| formula | space group | system | experiment | functional | remark | result |
|---|---|---|---|---|---|---|
| HfSrSb₂Te₂ | P4mm | Sn_Sb, 1/8 substitution | - | PBE | - | substitution energy E_sub 0.33 eV |
| Li2CdPd | Fm-3m | - | - | PBEsol | - | atomic volume 14.6 Å3/atom |
| chalcopyrite GaCuSe₂(110) surface | - | 4.0 Å thick film | - | LDA | doubtful: it includes the strain energy of another functional's geometry | surface energy σ 0.57 J/m2 |
| Ti₂LaKO₆ | Amm2 | - | - | B3LYP | - | theoretical largest energy gap near the Fermi level 3.873 eV; theoretical gap between the highest occupied and lowest unoccupied levels 3.873 eV |
| PbFBr(100) surface | P4/nmm | 6.2 Å thick film | - | PBEsol | - | surface energy σ 0.35 J/m2 |
| PbF₂(111) surface | Fm3̄m | 10.2 Å thick film | bulk PbF2 (CaF2 type, Fm-3m): band gap 5.0 eV (approximate) | HSE06@PBE | - | theoretical band gap Eg 5.56 eV |
| TiO2(B) | C2/m | (100) surface, 5.9 Å film | TiO2 (rutile, P42/mnm): mean surface energy 2.2 J/m² (anhydrous surface) | LAK | doubtful: it includes the strain energy of another functional's geometry | surface energy σ 0.64 J/m2 |
| Al₃Ba₃SiGe₂ | R32 | - | - | PET-OMat-S (machine-learned potential) | - | formation energy per atom -0.44 eV/atom |
| CaHF | F-43m | (110) surface, 5.8 Å film | - | PBEsol | doubtful: it includes the strain energy of another functional's geometry | surface energy σ 0.63 J/m2 |
| ordered Ge₀.₃₇₅Sn₀.₃₇₅Si₀.₂₅ | Cm | - | - | PBE | - | near-Fermi-level density of states (DOS, window half-width ≈ 0.4 eV) 0.094 states/eV per atom; alloy formation enthalpy from the Cm parent compounds Ge₃Si₅ and Ge₃Sn₅ 43.77 meV/atom |
| ordered Ge₀.₅Si₂.₅N₄ | I4̄ | Bi_Si (site 2 of 2), 1/20 substitution | - | PBE | - | substitution energy E_sub 6.34 eV |
| MoTiSi₂(100) surface | Pmn2₁ | 7.9 Å thick film | - | LDA | doubtful: it includes the strain energy of another functional's geometry | surface energy σ 2.18 J/m2 |
| IrMoTi₂Si₄ | Pm | - | - | LDA | doubtful: the average over energy may be far from the value at the Fermi level itself, and can even change the other way | near-Fermi-level density of states (DOS, window half-width ≈ 0.4 eV) 0.644 states/eV per atom |
| antiperovskite Ca₃NBi | Pm3̄m | - | - | optB88-vdW | - | theoretical band gap Eg 0.36 eV |
| ordered In₀.₅GaAl₀.₅O₃ | Cm | - | - | PBE | - | atomic volume 11.5 Å3/atom |
| HgPt₃(111) surface | Pm3̄m | 11.5 Å thick film | - | r2SCAN | - | surface energy σ 1.13 J/m2 |
| cuprite Cu₂O | - | - | volume 12.97 Å³/atom (diffraction) | PET-OMAD-S (machine-learned potential) | - | atomic volume 12.6 Å3/atom |
| ordered CdS₀.₄Se₀.₂Te₀.₄ | Cm | P_S (site 2 of 2), 1/6 substitution | - | r2SCAN | - | substitution energy E_sub 1.96 eV |
| NbMo₃S₈ | P6̄m2 | P_S (site 4 of 4), dopant: P, 4.17% | - | GFN1-xTB (tight binding) | doubtful: it relaxed to a cell whose proportions differ from the given one's by over 8% | near-Fermi-level density of states (DOS, window half-width ≈ 0.4 eV) 0.393 states/eV per atom |
| SiSe₂ | C2/c | Cl_Se, 1/24 substitution | undoped SiSe2 (phase not stated): band gap 2.4 eV | LDA | - | theoretical largest energy gap near the Fermi level 1.326 eV; theoretical gap between the highest occupied and lowest unoccupied levels 0.000 eV |
| Al12P9Sb2As | Cm | neutral P vacancy (site 4 of 6), 24-atom cell | - | MS2 | doubtful: the moment doesn't fit the electron count, so bands are partly filled on this k-mesh | total spin magnetic moment of the cell 0.889 μ_B; maximum local spin moment 0.113 μ_B |
| wurtzite CdS(112̄0) surface | - | 10.3 Å thick film | bulk CdS (hexagonal, P63mc): band gap 2.42 eV | PBEsol | - | theoretical band gap Eg 1.73 eV |
| Ga₂InP₃ | Cmc2₁ | - | - | PBE | - | alloy formation enthalpy from the P63mc parent compounds GaP and InP 7.272 meV/atom |
| ZnAs | Pbca | (010) surface, 11.0 Å film | - | vdW-DF2 | - | CBM depth below vacuum 4.15 eV |
| rhombohedral GeSe | R3m | sheet, 2 layers | - | rev-vdW-DF2 | - | cleavage energy Ecl 0.71 J/m2 |
| AlBAsSb | R3m | neutral H interstitial, 28-atom cell | - | PBE | - | total spin magnetic moment of the cell 1 μ_B; maximum local spin moment 0.223 μ_B |
| ordered Ta₀.₅Nb₀.₅As₀.₅P₀.₅(010) surface | Imm2 | 10.2 Å thick film | - | PBE | - | near-Fermi-level density of states (DOS, window half-width ≈ 0.2 eV) 0.563 states/eV per atom |
| HfZrS2Te2 | Pm | sheet, 1 layer | - | PBE+D3(BJ) | - | cleavage energy Ecl 0.44 J/m2 |
| Ga₂Na₂Se₃ | C2/m | Br_Se (site 1 of 2), 1/12 substitution | - | PBE | - | substitution energy E_sub 0.76 eV |
| AuZr₂(100) surface | I4/mmm | 6.6 Å thick film | - | r2SCAN | - | WF 3.44 eV |
| Pt₂PbSnS₃Se₅ | - | freestanding sheet | - | PBEsol | doubtful | CBM depth below vacuum 5.22 eV |
| TiPdSi2 | Pmn21 | (100) surface, 3.9 Å film | - | PBEsol | - | average nearest-neighbor distance 2.455 angstrom; distance between the top and bottom atomic planes of the slab 2.269 angstrom; minimum interatomic distance 2.424 angstrom |